DFT (PBEsol) run on AlCsSeS (Ama2), under uniaxial strain of +1% in the [001] direction (remark: without LO-TO splitting) finished: maximum zone-center phonon frequency (no LO-TO splitting) = 493 cm⁻¹
LDA+SOC run on IrLaH6 (R-3m), biaxially strained by +2.4% in the (11-20) plane finished: theoretical bandgap = 2.05 eV
rVV10 run on In3BiSe6 (Pm), keeping the BiSb3Se6 lattice (remark: without LO-TO splitting) finished: maximum zone-center phonon frequency (no LO-TO splitting) = 186 cm⁻¹
DFT-LDA run on SnAl2In (Fm-3m), keeping the InGa2Sn lattice (remark: doubtful) finished: DOS within ~0.2 eV of E_F = 0.439 states/eV per atom, average band velocity magnitude at E_F = 12.14 10⁵ m/s
DFT-LDA run on GaBaAs (P3m1) (remark: doubtful: the gap is so narrow that the bands may be inverted) finished: hole effective mass (harmonic mean over directions) = 0.358 mₑ
DFT (PBEsol) run on SnSr2BaC (P4/mmm) finished: volume = 30.5 Å³ per atom
rMS-RPBEl run on GaCo4Y (F-43m), under uniaxial strain of -1% in the [001] direction finished: volume = 13.7 Å³ per atom
r2SCAN+D3(BJ) run on AuF2 (Cmce), under uniaxial strain of +2% in the [001] direction finished: lattice constant a = 5.896 angstrom, unit-cell edge length b = 5.850 angstrom, c = 5.305 angstrom, calculated density = 8.529 g/cm³, average distance from each atom to its closest neighbor = 2.088 angstrom, shortest F–X distance (X in the first shell) = 2.088 angstrom
N12-SX run on Sr2IrH5 (I4mm) finished: minimum optical phonon frequency ω_min at the Γ point (imaginary modes negative) = 117.5 cm⁻¹
DFT (PBEsol) run on PbLaSbO6 (P312), under biaxial strain of +2% in the (11-20) plane, other dimensions fixed finished: minimum optical phonon frequency ω_min at the Γ point (imaginary modes negative) = 93.88 cm⁻¹, mean electronic dielectric constant ε_∞ = 4.571, static refractive index n(0) averaged over directions = 2.138
HSE12s run on Al2VTi5C4 (P3m1) finished: volume = 12.1 Å³ per atom
r2SCAN meta-GGA run on CuRhLa2C (P4/mmm) finished: volume = 21.8 Å³ per atom
r2SCAN meta-GGA run on K2SCl4IBr (I4) finished: lattice constant a = 7.166 angstrom, c = 10.33 angstrom, calculated density = 2.873 g/cm³, average distance from each atom to its closest neighbor = 2.616 angstrom
MACE-MPA-0 (machine-learned potential) run on Y2SiSe (I4_1/amd) finished: Hill-averaged shear modulus G_H = 44.16 GPa, Hill Young's modulus E_H = 108.5 GPa, elastic stiffness coefficient c11 = 174.4 GPa, elastic stiffness coefficient c12 = 17.99 GPa, elastic stiffness coefficient c13 = 18.08 GPa, elastic stiffness coefficient c33 = 145.2 GPa
Stillinger-Weber (force field) run on ordered CdS0.2Te0.8 (I-4m2) finished: volume = 32.0 Å³ per atom
DFT-LDA run on ScYRb2Se4 (P2/m), under uniaxial strain of +2.4% in the [001] direction finished: theoretical bandgap = 1.41 eV
SevenNet-0 (machine-learned potential) run on DyMn2O6 (P-31m) (remark: not the ground state; without LO-TO splitting) finished: maximum zone-center phonon frequency (no LO-TO splitting) = 668 cm⁻¹
MACE-MPA-0 (machine-learned potential) run on Hf4RhZn (P4/mmm), +1% biaxial strain in the (001) plane (remark: without LO-TO splitting) finished: maximum zone-center phonon frequency (no LO-TO splitting) = 158 cm⁻¹
mBEEF run on AcK2SbS4 (P2/m) (remark: doubtful) finished: CBM effective mass = 0.42 mₑ
MACE-MPA-0 (machine-learned potential) run on GaNiAs (F-43m) finished: longitudinal wave velocity of the polycrystalline aggregate = 4.490 km s⁻¹, shear sound speed (polycrystalline) = 2.048 km s⁻¹, Debye temperature from elastic constants = 272.5 K
DFT (PBEsol) run on TlAsF4 (C2) finished: minimum optical phonon frequency ω_min at the Γ point (imaginary modes negative) = 41.95 cm⁻¹, mean electronic dielectric constant ε_∞ = 2.732, static refractive index n(0) averaged over directions = 1.653
PET-OMAD-S (machine-learned potential) run on Li2O (P4_2/mnm), biaxially strained by +1% in the (001) plane finished: volume = 9.5 Å³ per atom; vs experiment: unstrained Li2O (Fm-3m): volume 8.23 Å³/atom (diffraction)
PBEsol+D3(BJ) run on GaAgTe2 (I-42d), [100], [001] shear strain component = +3.6% finished: strain energy = 2.629 meV atom⁻¹, shearing stress = 0.801 GPa
r2SCAN meta-GGA run on AgNiMg2 (Fm-3m) finished: heat of formation = -0.11 eV atom⁻¹
HSE12 run on Ba2F5 (Ibam) finished: DOS within ~0.4 eV of E_F = 0.246 states/eV per atom
HSE06 hybrid DFT run on Zn3Hg3Se3STe2 (Cm) (remark: doubtful: it includes the strain energy of another functional's geometry) finished: mixing energy relative to Hg3Zn3Se4Te2 and Hg3Zn3S4Te2 in the Cm structure = -3.300 meV atom⁻¹
DFT (PBEsol) run on W2Zr2C3 (R-3m) finished: DOS within ~0.2 eV of E_F = 0.362 states/eV per atom, Hill-averaged shear modulus G_H = 144.7 GPa, Hill Young's modulus E_H = 370.0 GPa, elastic stiffness coefficient c11 = 494.5 GPa, elastic stiffness coefficient c12 = 128.0 GPa, elastic stiffness coefficient c13 = 195.9 GPa
r2SCAN meta-GGA run on ZrS (P-62m) finished: minimum optical phonon frequency ω_min at the Γ point (imaginary modes negative) = 98.28 cm⁻¹
DFT (PBEsol) run on W2NbB6 (R-3m) finished: theoretical bandgap = 0.00 eV
r2SCAN meta-GGA run on AlAgNiTi (F-43m), at p = 8 GPa (remark: without LO-TO splitting) finished: maximum zone-center phonon frequency (no LO-TO splitting) = 304 cm⁻¹
HSEsol run on Lu5Y3O4 (C2) finished: theoretical bandgap = 0.00 eV
PET-OMat-S (machine-learned potential) run on SnSe (I4/m) (remark: doubtful: it includes the strain energy of another functional's geometry) finished: heat of formation = -0.35 eV atom⁻¹; vs experiment: SnSe (Pnma): formation enthalpy -21.7 kcal/mol (298 K, hot-zone calorimetry)